DFT results

PBE+D3(BJ) gives a (110) slab of KCl (thickness: approx. 8 Å) an E_vac − E_VBM of 5.28 eV. HSE06@PBE predicts that the (110) surface of HfGeTe4 (Cmc21) (11.5 Å film) has an E_vac − E_VBM of 5.06 eV. DFT-PBE predicts that a 2D sheet of orthorhombic GeS (1 ML) has an E_vac − E_VBM of 5.02 eV. When GeS (orthorhombic (GeS-type, Pnma)) is measured, the ionisation energy is 5.7 eV (photoemission). DFT (LDA) predicts that a (0001)-oriented surface of rh-In₂O₃ (9.6 Å thick layer) has an E_vac − E_VBM of 6.72 eV. Experiment gives In2O3 (Ia-3) an ionisation energy of 8.15 eV. HSE06@PBE predicts that a (110)-oriented surface of rocksalt LiCl (Fm3̄m) (3.6 Å thick layer) has an E_vac − E_VBM of 8.03 eV. PBE0@PBE predicts that a (001) slab of ZrGeO₄ (thickness: approx. 10 Å) has an E_vac − E_VBM of 9.19 eV. DFT-PBE predicts that a (110)-oriented surface of NaCl (15.8 Å thick layer) has an E_vac − E_VBM of 6.28 eV. Measurements on NaCl (Fm-3m) find an ionisation energy of 8.54 eV (photoelectric threshold). DFT-PBEsol predicts that a (001)-oriented surface of rocksalt PbTe (Fm3̄m) (19.3 Å thick layer) has an E_vac − E_VBM of 4.58 eV. Measurements on PbTe (Fm-3m) find an ionisation energy of 4.9 eV (photoemission threshold). DFT-r2SCAN gives a (110)-oriented surface of GaP (3.8 Å thick layer) an E_vac − E_VBM of 5.85 eV. As measured, the (110) surface of GaP (F-43m) has an ionisation energy of 6.01 eV ((110) face). RPBE gives a (100)-oriented surface of ZrO₂ (P4₂/nmc) (7.2 Å thick layer) an E_vac − E_VBM of 5.51 eV. DFT-PBE gives a sheet of Sn2GeSe6 an E_vac − E_VBM of 5.77 eV. PBE+D3(BJ) predicts that a sheet of Mg2ClBr3 (P2/m) (2 layers) has an E_vac − E_VBM of 7.30 eV. HSE06@PBE predicts that a 2D sheet of In₂TeSe (Cm) (1 ML) (remark: doubtful) has an E_vac − E_VBM of 6.08 eV. WC gives the (11-20) surface of KCaCO3F (P-6m2) (12.9 Å film) an E_vac − E_VBM of 5.46 eV. rVV10 predicts that a 2D sheet of 2H-WTe₂ (P6₃/mmc) (3-layer slab) has an E_vac − E_VBM of 4.77 eV. r²SCAN+rVV10 gives a (010)-oriented surface of SnSiO₄ (Cmmm) (13.0 Å thick layer) an E_vac − E_VBM of 7.63 eV. revPBE gives a 2D sheet of TiS₃ (P2₁/m) (2-layer slab) an E_vac − E_VBM of 5.37 eV. vdW-DF-cx gives a (010)-oriented surface of double perovskite LiLa₂TaO₆ (8.6 Å thick layer) an E_vac − E_VBM of 5.40 eV. PBEsol+U gives the (100) surface of CoNbO4 (C2/m) (17.3 Å film) (remark: doubtful: the cells may differ in a second way, such as a distortion that only some of them made, so their differences needn't come from the stated change) an E_vac − E_VBM of 8.92 eV. optB88-vdW gives a (101̄1)-oriented surface of GaAlO₃ (R3̄) (8.1 Å thick layer) an E_vac − E_VBM of 7.44 eV. DFT-r2SCAN gives a (001)-oriented surface of anatase HfO₂ (7.8 Å thick layer) an E_vac − E_VBM of 6.17 eV. DFT-PBE gives a (001)-oriented surface of tetragonal scheelite BiVO₄ (11.8 Å thick layer) an E_vac − E_VBM of 7.27 eV. LAK gives a sheet of InS an E_vac − E_VBM of 6.71 eV. HSE06@PBE gives a (001)-oriented surface of niningerite (MgS) (15.7 Å thick layer) an E_vac − E_VBM of 6.17 eV. DFT (LDA) gives a 2D sheet of CrOBr an E_vac − E_VBM of 4.95 eV. PW91 gives a (111)-oriented surface of cubic diamond (C) (6.2 Å layer with hydrogen surface passivation) an E_vac − E_VBM of 3.92 eV. DFT-PBE gives a (0001) film of Lu2O3 (about 12 Å thick, with Se for the outermost O) (remark: doubtful) an E_vac − E_VBM of 5.90 eV. DFT-r2SCAN gives a sheet of α-SnO (P4/nmm) (3 layers) an E_vac − E_VBM of 4.43 eV. Experiment gives SnO (P4/nmm) an ionisation energy of 4.65 eV (film, p-type, measured in air, photoelectron spectroscopy in air). DFT-PBEsol gives a (112̄0)-oriented surface of Ga₃PAsSb (P3m1) (4.1 Å thick layer) an E_vac − E_VBM of 5.19 eV. DFT-PBE predicts that a (001)-oriented surface of Al₄GeO₈ (C2/m) (7.6 Å thick layer) has an E_vac − E_VBM of 6.59 eV. DFT-r2SCAN gives the (101) surface of RbInTe2 (I4/mcm) (11.3 Å film) an E_vac − E_VBM of 4.90 eV. DFT-HSE06 predicts that a (112̄0)-oriented surface of In₅As₂Sb₃ (R3m) (9.0 Å thick layer) has an E_vac − E_VBM of 5.06 eV.